Calculated properties

| formula | space group | system | observed | functional | remark | result |
|---|---|---|---|---|---|---|
| In2GaPAs2 | P3m1, No. 156 | (11-20)-oriented surface, t_film = 4.2 Å | - | PBE | - | average nearest-neighbor distance 2.482 Å; distance between the top and bottom atomic planes of the slab 2.901 Å; shortest interatomic distance d_min 2.316 Å |
| pyrite-type zinc diselenide | - | - | a = 6.293 Å | PBEsol | - | unit cell dimension a 6.234 Å; crystal density 6.124 g/cm³; average nearest-neighbor distance 2.458 Å; shortest interatomic distance d_min 2.378 Å |
| Y3NbO7 | Cmcm, No. 63 | - | - | PBE | doubtful | electron effective mass 1.05 m0 |
| CaFe2PAs | I4mm, No. 107 | (100)-oriented surface, t_film = 5.8 Å | - | PBE | doubtful | average nearest-neighbor distance 2.356 Å; distance between the top and bottom atomic planes of the slab 4.167 Å; shortest interatomic distance d_min 2.109 Å |
| AlIn3P4 | P-43m, No. 215 | neutral aluminum vacancy defect, vs. pure elements, 32 atoms/cell | - | PBE | - | E_f 4.99 eV |
| W2GeSi3 | Amm2, No. 38 | (010)-oriented surface, t_film = 4.6 Å | - | rev-vdW-DF2 | doubtful | density of states within about 0.2 eV of the Fermi energy 0.779 states/eV per atom |
| Si5C3 | Pm | - | - | PBEsol+D3 | - | density of states within about 0.4 eV of the Fermi energy 0.140 states/eV per atom |
| WMo3S4Se4 | P3m1, No. 156 | phosphorus dopant on a selenium site (site 4 of 4), 8.33% P-doped | - | LDA | doubtful | total magnetic moment per cell 0.000 μ_B; maximum local spin moment 0.000 μ_B |
| rock-salt rubidium hydride | - | (110)-oriented surface, t_film = 10.5 Å | bulk RbH (Fm-3m): band gap = 4.91 eV (powder, optical transmission) | r2SCAN+rVV10 | - | theoretical minimum direct band gap 2.881 eV |
| LaLuSc2Al4O12 | C2/m, No. 12 | - | - | optB88-vdW | - | electron effective mass 1.25 m0 |
| NiCuO4 | Imma, No. 74 | - | - | PBEsol | - | maximum local spin moment 0.259 μ_B |
| HfSSe | P2/m, No. 10 | neutral hafnium vacancy defect (next to 2 S and 4 Se), vs. pure elements, 24 atoms/cell | - | PET-OMat-S+D3(BJ) (machine-learned potential) | - | E_f 7.79 eV |
| calcium nitride chloride | P-3m1, No. 164 | (11-20)-oriented surface, t_film = 5.4 Å | - | HSE06@PBE | - | ionization energy 3.29 eV |
| elemental iron | Fm-3m, No. 225 | (001)-oriented surface, t_film = 3.4 Å | - | r2SCAN | - | density of states within about 0.2 eV of the Fermi energy 0.750 states/eV per atom; degree of spin polarisation around E_F -65.34 %; maximum local spin moment 2.948 μ_B |
| SnGeSe2 | Pmc21, No. 26 | - | - | MS2 | - | theoretical minimum direct band gap 1.021 eV |
| HfMoN2 | P-6m2, No. 187 | - | - | r2SCAN+SOC | - | density of states within about 0.4 eV of the Fermi energy 0.534 states/eV per atom |